Computed values

compound & symmetry & system & functional & calculated E$_{gap}$ [eV] & experiment \\
\hline
CSe$_2$ (carbon diselenide) & Cmce & under 4 GPa pressure & evGW0@r2SCAN & 2.50 & - \\
Al$_3$IrCu$_2$ & P4/mmm & - & HSE06 hybrid DFT & 0.00 & - \\
Cu2Sb-type MnAlGe & P4/nmm & - & HISS & 0.00 & band gap = 0 eV (metallic, no gap) \\
PbBi2O4 & C2/m & - & HSE06 hybrid DFT & 2.12 & - \\
Ge3Si3N8 & R3 & +1.5% biaxial strain in the (0001) plane, other dimensions held & DD-r2SCANH & 4.72 & - \\
SbTe$_2$ & C2/m & - & WC & 0.00 & - \\
Sr$_3$V$_2$O$_8$ (strontium orthovanadate) & R$\bar{3}$m & biaxial ε$_∥$ = +3%, (0001) plane & DFT-LDA & 3.62 & unstrained Sr3V2O8 (R-3m): band gap = 3.45 eV (powder, 295 K, UV-visible diffuse reflectance) \\
PdGeO$_3$ & C2/m & - & HSE06 hybrid DFT & 2.41 & - \\
BaYCrNiO5 & P4mm & - & r2SCAN meta-GGA & 0.00 & - \\
MoAs2 & Cmc21 & -1% biaxial strain in the (001) plane & HSE06 hybrid DFT & 0.00 & unstrained MoAs2 (C2/m): band gap = 0 eV (a metal, no gap) \\
Cd$_2$As$_2$O$_7$ (cadmium pyroarsenate) & P$\bar{1}$ & at the lattice parameters of Mg$_2$As$_2$O$_7$ & HSE06 hybrid DFT & 3.70 & - \\
Na2MgCl2Br2 & Cmmm & - & HSE06 hybrid DFT & 5.80 & - \\